YFe3Ni2 (P6/mmm) by PET-OMat-S (machine-learned potential) -> bulk modulus B 99 GPa
triclinic Cl1 Ru1 Te1 (#2), P-1 atomic arrangement with 54% mixed pairs by N12 (remark: doubtful: it includes the strain energy of another functional's geometry) -> ΔE relative to the C2/m configuration -46.40 meV per atom
BaSbH (P1), +3% biaxial strain in the (010) plane, other dimensions held by SevenNet-0 (machine-learned potential) -> strain energy per atom 9.092 meV per atom, mean in-plane stress σ∥ (positive = tensile) 1.499 GPa
orthorhombic Ir1 Si1 Ti1 (#62), 10 GPa by LDA -> computed bandgap 0.00 eV
MoP2 (Cmc21), at 3 GPa by HISS -> computed bandgap 0.00 eV; vs lab value: MoP2 (orthorhombic Cmc21) at ambient pressure: band gap = 0 eV (metallic, no gap)
Sn2BiNbO6 (R3) by rev-vdW-DF2 -> computed bandgap 1.97 eV
trigonal Al3 B2 N6 Y1 (#156), 10 GPa by PBE0 -> computed smallest valence-to-conduction band gap at the same k-point 3.870 eV
orthorhombic As1 B1 Zr2 (#63) by GGA-PBEsol -> density of states within about 0.2 eV of the Fermi energy 0.398 states/eV per atom
orthorhombic Na2 Ni1 S2 (#72) by GGA-PBEsol (remark: not the ground state) -> magnetic moment 0.25 μB/atom
MgCd2Zn4Te7 (R3m), at 2 GPa by LDA -> computed smallest valence-to-conduction band gap at the same k-point 0.899 eV
Ba4Ru2SO7 (C2/m) by GGA-PBEsol -> lowest optical phonon frequency at Γ (imaginary shown as negative) -70.40 cm⁻¹
rhombohedral Cu1 Gd1 O2 (#166) by GGA-PBEsol -> cell parameter a 3.589 Å, c-axis length 16.93 Å, density 6.668 g/cm³, ⟨dNN⟩ 1.928 Å